DFT (PBE) predicts that a two-dimensional crystal of HgSbS3 has a hole effective mass m_h* harmonically averaged over directions of 0.460 m_e. RPBE predicts that the (10-10) facet of wurtzite aluminum nitride (8.1 Å thin film) has an ionization potential (IP) of 5.51 eV. Measurements on AlN (P63mc) find an ionisation energy of 9.5 eV (air-exposed epitaxial film, unchanged after sputter and anneal, synchrotron ARUPS). DFT (PBEsol) predicts that the (100) surface of AgCuIn2S4 [I-4] (8.4 Å film) has a γ_surf of 0.82 J/m2. DFT (r2SCAN) predicts that the (001) facet of Fe2MoB4 [Immm] (12.5 Å thin film) has a magnetization M of 0.41 μ_B/atom. DFT (PBEsol) gives neutral interstitial nitrogen in MoNbN2 [Pmm2] (32-atom cell, μ_i = μ_i(pure element)) (remark: doubtful: it includes the strain energy of another functional's geometry) a defect formation enthalpy ΔH_f of 2.85 eV. DFT (PBEsol) gives arsenic on the selenium site in a sheet of GaSe (gallium selenide) (substituted fraction x = 1/18) an electron affinity (EA) of 5.44 eV. PBE+D3(BJ) gives the (11-20) facet of In2BPSb2 [P3m1] (4.2 Å thin film) a calculated direct band gap of 1.293 eV. PBE+D3 predicts that a neutral gallium vacancy (site 4 of 5) in AlGa5P3Sb3 [P3m1] (36-atom supercell) (remark: doubtful: the moment doesn't fit the electron count, so bands are partly filled on this k-mesh) has a total magnetic moment per cell of 1.131 Bohr magnetons and a highest spin moment of any atom of 0.391 Bohr magnetons. WC predicts that a neutral germanium vacancy (site 8 of 8) in SnSi3Ge4 [Cm] (48-atom supercell) has a total magnetic moment per cell of 0.000 Bohr magnetons and a highest spin moment of any atom of 0.000 Bohr magnetons. DFT (PBEsol) gives the (11-20) surface of Si2CGe [P3m1] (5.1 Å film) a mean NN distance of 1.995 Å, a slab thickness between the outermost nuclei of 4.600 Å and a minimum distance between any two atoms of 1.798 Å. hybrid DFT (HSE06) gives a two-dimensional crystal of Pt4SeS7 [P3m1] (1 monolayer) (remark: doubtful) an electron affinity (EA) of 4.38 eV. DFT (PBE) predicts that the (11-20) facet of NiFe2CrTi4 [R3m] (10.6 Å thin film) (remark: doubtful) has a near-Fermi-level density of states (DOS, window half-width ≈ 0.2 eV) of 1.150 states/eV per atom. DFT (r2SCAN) gives GeSe2 (germanium diselenide) [Fdd2] a calculated band gap E_g of 1.84 eV. As measured, GeSe2 (amorphous) has an optical gap of 2.2 eV (optical absorption). PBE+D3 gives a neutral antimony vacancy (5-fold site) in Sb2S3 (antimony trisulfide) [C2/m] (30-atom supercell) (remark: doubtful) a total magnetic moment per cell of 0.001 Bohr magnetons and a highest spin moment of any atom of 0.000 Bohr magnetons. SevenNet-0 (machine-learned potential) gives a neutral selenium vacancy (site 1 of 2) in Ge6S3Se2Te [P3m1] (36-atom cell, μ_i = μ_i(pure element)) (remark: doubtful: it relaxed to a cell whose proportions differ from the given one's by over 8%) a defect formation enthalpy ΔH_f of 1.47 eV. DFT (LDA) gives a neutral H interstitial in Sn3GeO8 [Cmmm] (24-atom cell) a calculated largest gap near E_F of 0.487 eV and a calculated occupied-unoccupied gap of 0.000 eV. r2SCAN+rVV10 predicts that TiOBr (titanium oxybromide) [Pmmn] has a lattice constant a of 3.363 Å, a cell parameter along the b axis of 4.005 Å, a c lattice constant of 7.962 Å, a D_calc of 4.453 g/cm3, a mean NN distance of 2.193 Å and an average layer-to-layer distance of 7.962 Å. Measurements on it find a = 3.487, b = 3.787, c = 8.529 Å (diffraction, on the paper's own axes) and a density of 4.24 g/cm³ (orthorhombic, X-ray diffraction). r2SCAN+rVV10 predicts that the (111) facet of fluorite-type cobalt disilicide [Fm-3m] (9.2 Å thin film) (remark: doubtful: it includes the strain energy of another functional's geometry) has a γ_surf of 1.98 J/m2. DFT (PBE) predicts that Hg substituting for Sc in ScIn3N4 [Pm-3m] (1 in 4) has a total magnetic moment per cell of 1 Bohr magnetons and a highest spin moment of any atom of 0.097 Bohr magnetons. PET-MAD-S 1.6+D3(BJ) (machine-learned potential) predicts that a neutral gallium antisite on the antimony site in zinc blende gallium antimonide [F-43m] (32-site supercell, μ_Ga at the Ga-rich limit) has a defect formation enthalpy ΔH_f of 0.70 eV. DFT (PBEsol) predicts that SrBaTe2O6 [Pm] (remark: doubtful) has a lattice constant a of 4.385 Å. DFT (PBE) predicts that the (100) facet of VTaN2 [Imm2] (7.2 Å thin film) has a mean NN distance of 2.056 Å, a slab thickness between the outermost nuclei of 5.668 Å and a minimum distance between any two atoms of 1.968 Å. DFT (LDA) predicts that a neutral Ag vacancy in AgY [Pm-3m] (32-atom cell) has a near-Fermi-level density of states (DOS, window half-width ≈ 0.4 eV) of 0.906 states/eV per atom. DFT (PBE) gives the (001) surface of Al4GeO8 [C2/m] (22.9 Å film) an ionization potential (IP) of 6.58 eV.